MACE-MPA-0 (machine-learned potential) gives W3Re (space group P42/mmc) a cell volume per atom of 16.0 Å^3/atom. PBEsol gives Al₄RuCo₃ (space group No. 229) a cell volume per atom of 11.8 Å^3/atom. PBEsol predicts that L10 PdAg (space group No. 123) has a cell volume per atom of 15.5 Å^3/atom. When unstrained AgInO2 (R-3m) is measured, the volume is 14.63 Å³/atom (diffraction). PBEsol gives delafossite AgInO2 (space group R-3m) (+1.5% biaxial strain in the (0001) plane) a cell volume per atom of 14.9 Å^3/atom. Experiment gives Mo3Si (Pm-3n) a volume of 14.58 Å³/atom (diffraction). PBEsol predicts that A15 Mo3Si (space group Pm-3n) has a cell volume per atom of 14.4 Å^3/atom. PBEsol gives GaLiSb (space group No. 194) a cell volume per atom of 20.3 Å^3/atom. In the lab, Ga2IrLi (Fm-3m) at ambient pressure shows a volume of 13.53 Å³/atom (diffraction). PBEsol gives Ga₂IrLi (space group No. 225) (under 12 GPa pressure) a cell volume per atom of 12.7 Å^3/atom. When LaH2 (Fm-3m) is measured, the volume is 15.09 Å³/atom (diffraction). r²SCAN gives fluorite-type LaH2 (space group Fm-3m) a cell volume per atom of 15.2 Å^3/atom.